Computed values

rock-salt titanium nitride in Fm$\bar{3}$m, No. 225, -1% uniaxial strain along [001]; GGA-PBEsol; volume: 9.2 Å³/atom; vs lab value: unstrained TiN (Fm-3m): volume 9.49 Å³/atom (diffraction)
Ga4Al3As6P in I-4m2; GFN1-xTB (tight binding) (remark: without LO-TO splitting); highest zone-center phonon frequency: 392 cm-1
rock-salt NaCl in Fm-3m; GGA-PBEsol; hole mass (harmonic mean over directions): 1.242 m_e
ordered W$_{0.5}$Mo$_{1.5}$N in Imm2, No. 44; PET-MAD-S 1.6 (machine-learned potential); formation energy: -0.29 eV/atom
TaTiSi2 in R-3m; MACE-MPA-0 (machine-learned potential); formation energy: -0.30 eV/atom
CrTi$_{6}$C$_{4}$Zr in P$\bar{6}$m2, No. 187; GGA-PBE; density of states within about 0.4 eV of the Fermi level: 0.604 states/eV per atom; spin polarisation near the Fermi level: 3.48 %; largest spin moment on one atom: 2.533 μB
Sb4S3Se3, sheet; PBE+D3 (remark: doubtful: it includes the strain energy of another functional's geometry); formation energy: -0.19 eV/atom
NaLaPI in P4/mmm, No. 123; PET-OMat-S (machine-learned potential); bulk modulus: 39 GPa